Calculated properties

[our DFT code (PBEsol)] Si: silicon with 1 C, 1 O and 1 H added, in charge state −1, structure 9a03c3: relative energy (starting structure = 0) = -2.34 eV
[r²SCAN] alpha-O₈P₂Sr₃ [No. 166]: average surface energy of the equilibrium crystal shape = 0.81 J m-2, equilibrium morphology flatness = 1.4, elongation of the Wulff shape = 1, ΔE_f (5 nm particle) = -3.075 eV per atom
[r²SCAN] S₄Sn₃Sr [No. 36]: volume per atom = 25.8 Å³ per atom
[r²SCAN+rVV10] CsRu2P2 [Amm2], (001) surface, another cut: specific surface energy = 0.58 J m-2
[GGA-PBE] PtW [No. 51]: E_form = -0.24 eV per atom
[r²SCAN] CrB-type SiSr [No. 63]: E_form = -0.55 eV per atom [measured: formation enthalpy -103.4 kJ/mol (powder, 298 K, Knudsen effusion mass spectrometry and weight loss)]
[VASP (PBEsol)] strained GaAs:Ge with N_Ge = 1×10¹³ cm⁻³ and ε = +0.45% (remark: the next with an even envelope): separation from the next energy level = 14.8 meV
[r²SCAN+rVV10] HgCd2F6 [P-3m1]: E_form = -2.24 eV per atom